{"formula": "Sn3Si6C", "sg": "Imm2", "case": "+2% biaxial strain in the (001) plane", "xc": "r2SCAN", "density of states within about 0.2 eV of the Fermi level [states/eV per atom]": 0.144, "energy relative to the unstrained cell [meV/atom]": 7.439, "mean in-plane stress, positive in tension [GPa]": 2.647}
{"formula": "MgCoGe", "sg": "P4/nmm, #129", "case": "under biaxial strain of -0.75% in the (001) plane", "xc": "PBEsol", "density of states within about 0.2 eV of the Fermi level [states/eV per atom]": 0.556, "energy relative to the unstrained cell [meV/atom]": 0.799, "mean in-plane stress, positive in tension [GPa]": -1.438}
{"formula": "PdNiP", "sg": "P-62m", "xc": "r²SCAN+rVV10", "density of states within about 0.2 eV of the Fermi level [states/eV per atom]": 0.576}
{"formula": "TiNb2Mo3", "sg": "Cmmm, #65", "xc": "LDA", "density of states within about 0.2 eV of the Fermi level [states/eV per atom]": 1.062}
{"formula": "TiNbSe4", "sg": "P2/m, #10", "xc": "rVV10", "density of states within about 0.2 eV of the Fermi level [states/eV per atom]": 0.541}
{"formula": "HgSn4SeTe4", "sg": "I4mm, #107", "xc": "r²SCAN+rVV10", "density of states within about 0.2 eV of the Fermi level [states/eV per atom]": 0.260}
{"formula": "RuPt", "sg": "P4/mmm, #123", "case": "+5.4% [100]/[001] shear strain", "xc": "LDA", "density of states within about 0.2 eV of the Fermi level [states/eV per atom]": 1.317, "mean Fermi velocity [10⁵ m/s]": 4.873, "energy relative to the unstrained cell [meV/atom]": 30.09, "shear stress [GPa]": 12.49}
{"formula": "Ni2Ga2Sn", "sg": "P-3m1, #164", "xc": "r²SCAN+rVV10", "density of states within about 0.2 eV of the Fermi level [states/eV per atom]": 0.247}
{"formula": "VHfTaC3", "sg": "Imm2, #44", "xc": "HSEsol", "density of states within about 0.2 eV of the Fermi level [states/eV per atom]": 0.287}
{"formula": "HfCrSi2C4", "sg": "P3m1, #156", "xc": "r²SCAN+SOC", "density of states within about 0.2 eV of the Fermi level [states/eV per atom]": 0.067, "largest spin moment on one atom [μB]": 2.133, "largest orbital moment on one atom, in size [μB]": 0.014}
{"formula": "Y2AlSi2", "sg": "Immm, #71", "xc": "AM05", "density of states within about 0.2 eV of the Fermi level [states/eV per atom]": 0.476}
{"formula": "Ga4NPAs2", "sg": "P-42m", "xc": "r2SCAN", "density of states within about 0.2 eV of the Fermi level [states/eV per atom]": 0.052}
{"formula": "HfAu4", "sg": "I4/m, #87", "xc": "MS1", "density of states within about 0.2 eV of the Fermi level [states/eV per atom]": 0.230}
{"formula": "Ba2IrAgC", "sg": "P4/mmm, #123", "xc": "PBEsol", "density of states within about 0.2 eV of the Fermi level [states/eV per atom]": 0.452, "shear modulus (Hill average) [GPa]": 26.87, "Young's modulus (Hill average) [GPa]": 70.42, "elastic constant C11 [GPa]": 97.72, "elastic constant C12 [GPa]": 23.70, "elastic constant C13 [GPa]": 16.46}
{"formula": "TiNbW2N4", "sg": "Amm2, #38", "xc": "SG4", "density of states within about 0.2 eV of the Fermi level [states/eV per atom]": 0.281}
{"formula": "Zr3In", "sg": "P63/mmc", "xc": "OFR2", "density of states within about 0.2 eV of the Fermi level [states/eV per atom]": 0.938}
{"formula": "AlCoMoNi", "sg": "Pmmm, #47", "xc": "PBEsol", "density of states within about 0.2 eV of the Fermi level [states/eV per atom]": 1.196, "mean Fermi velocity [10⁵ m/s]": 2.399, "spin polarisation near the Fermi level [%]": 16.61, "shear modulus (Hill average) [GPa]": 59.23, "Young's modulus (Hill average) [GPa]": 161.9, "largest spin moment on one atom [μB]": 0.752}
{"formula": "Ta5Pt2", "sg": "I4/mmm, #139", "xc": "SOGGA", "density of states within about 0.2 eV of the Fermi level [states/eV per atom]": 0.843}
{"formula": "B19 MoRh", "sg": "Pmma, #51", "case": "+3% [100]/[001] shear strain", "xc": "HSE06", "density of states within about 0.2 eV of the Fermi level [states/eV per atom]": 0.563, "mean Fermi velocity [10⁵ m/s]": 6.431, "energy relative to the unstrained cell [meV/atom]": -1.025, "shear stress [GPa]": 2.389}
{"formula": "ZrNi2Cu", "sg": "I-4m2, #119", "xc": "HSE06", "density of states within about 0.2 eV of the Fermi level [states/eV per atom]": 0.213, "mean Fermi velocity [10⁵ m/s]": 7.534}
{"formula": "CeCuGe", "sg": "P63/mmc, #194", "case": "under biaxial strain of -0.8% in the (0001) plane", "xc": "HSE06", "density of states within about 0.2 eV of the Fermi level [states/eV per atom]": 0.151, "spin polarisation near the Fermi level [%]": 48.06, "largest spin moment on one atom [μB]": 0.998, "energy relative to the unstrained cell [meV/atom]": 1.681, "mean in-plane stress, positive in tension [GPa]": -1.565, "measured": "unstrained CeCuGe (P63/mmc): ordered moment 1.11 μB (for Ce, 1.5 K, neutron powder diffraction)"}
{"formula": "Pd5SnGe", "sg": "P4/mmm", "xc": "SCAN", "density of states within about 0.2 eV of the Fermi level [states/eV per atom]": 0.163}
{"formula": "TiTa5C3", "sg": "R3, #146", "xc": "r²SCAN+SOC", "density of states within about 0.2 eV of the Fermi level [states/eV per atom]": 0.414}
{"formula": "Nb4SnC2P", "sg": "P-6m2", "case": "on the lattice of Nb4GaC2P", "xc": "PBEsol", "remark": "doubtful: the average over energy may be far from the value at the Fermi level itself, and can even change the other way", "density of states within about 0.2 eV of the Fermi level [states/eV per atom]": 0.397}
{"formula": "BaAuAgSnGe", "sg": "C2, #5", "xc": "optB86b-vdW", "density of states within about 0.2 eV of the Fermi level [states/eV per atom]": 0.363}
{"formula": "Mn5Fe", "sg": "Cmmm, #65", "xc": "PBEsol+SOC", "remark": "doubtful: the run may have ended in a false, metastable or unconverged electronic or spin state", "density of states within about 0.2 eV of the Fermi level [states/eV per atom]": 1.592, "largest spin moment on one atom [μB]": 0.150}
{"formula": "ScPtCuZn", "sg": "F-43m, #216", "xc": "SCAN+rVV10", "density of states within about 0.2 eV of the Fermi level [states/eV per atom]": 0.458, "mean Fermi velocity [10⁵ m/s]": 6.880}
{"formula": "BaNiPF", "sg": "P4/nmm, #129", "xc": "r²SCAN+rVV10", "density of states within about 0.2 eV of the Fermi level [states/eV per atom]": 0.382}
{"formula": "Ba2AuCu", "sg": "Amm2", "xc": "OFR2", "density of states within about 0.2 eV of the Fermi level [states/eV per atom]": 0.739, "mean Fermi velocity [10⁵ m/s]": 4.154}
{"formula": "TaTi3CN", "sg": "Imm2, #44", "xc": "OFR2", "density of states within about 0.2 eV of the Fermi level [states/eV per atom]": 0.433}
{"formula": "V6CO2", "sg": "P-31m, #162", "case": "in the Ti6CO2 lattice", "xc": "MS1", "density of states within about 0.2 eV of the Fermi level [states/eV per atom]": 0.861}
{"formula": "LaPt4Al3", "sg": "R-3m, #166", "case": "under biaxial strain of +2.25% in the (11-20) plane, other dimensions fixed", "xc": "optB88-vdW", "density of states within about 0.2 eV of the Fermi level [states/eV per atom]": 0.281}